formula & symmetry & system & theory & remark & result & expt. \\
\hline
lanthanum orthoferrite & Imma & - & r²SCAN & doubtful & largest spin moment on one atom 3.912 μB & LaFeO3 (Pnma): ordered moment = 4.6 μB (for Fe) \\
CsTiSe2 & C2/c & -3% biaxial strain in the (100) plane, other dimensions held & MGGAC & - & largest spin moment on one atom 0.906 μB & - \\
TiZrVS$_{6}$ & P3m1 & in the unit cell of HfZrVS$_{6}$ & GGA-PBEsol & - & largest spin moment on one atom 1.418 μB & - \\
Ba$_2$LaO$_6$Ru & R$\bar{3}$ & under uniaxial strain of +3% in the [0001] direction & DFT-LDA & - & largest spin moment on one atom 1.865 μB & unstrained Ba2LaO6Ru (P-1): ordered moment = 1.96 μB (powder, for Ru, neutron diffraction) \\
Rb$_{2}$TlTb$_{3}$S$_{6}$ & C2/m & - & HISS & - & largest spin moment on one atom 5.986 μB & - \\
Co$_{2}$CrGaO$_{6}$ & R3 & - & vdW-DF-C09 & - & largest spin moment on one atom 2.440 μB & - \\
Li$_{3}$NpS$_{4}$ & C2/c & - & HSE & - & largest spin moment on one atom 2.413 μB & - \\
K2MnS2 & Ibam & +1.5% uniaxial strain along [100] & PBEsol+U & - & largest spin moment on one atom 4.494 μB & unstrained K2MnS2 (orthorhombic K2MnS2 type, Ibam): ordered moment = 2.279 μB (single crystal, for Mn, 4 K, single-crystal neutron diffraction) \\
C4H12Br4FeP & F-43m & at 1 GPa & DFT-LDA & - & largest spin moment on one atom 3.553 μB & - \\
ferric bromide & R$\bar{3}$ & under 0.5 GPa & LAK & - & largest spin moment on one atom 3.935 μB & FeBr3 (R-3) at ambient pressure: ordered moment = 4.9 μB (single crystal, for Fe, 4.8 K, single-crystal neutron diffraction) \\
americium(III) oxychloride & P4/nmm & - & mBEEF & - & largest spin moment on one atom 6.138 μB & - \\
TiAlO3 & R3m & - & r²SCAN & - & largest spin moment on one atom 0.891 μB; median energy of the optical transitions 4.854 eV & - \\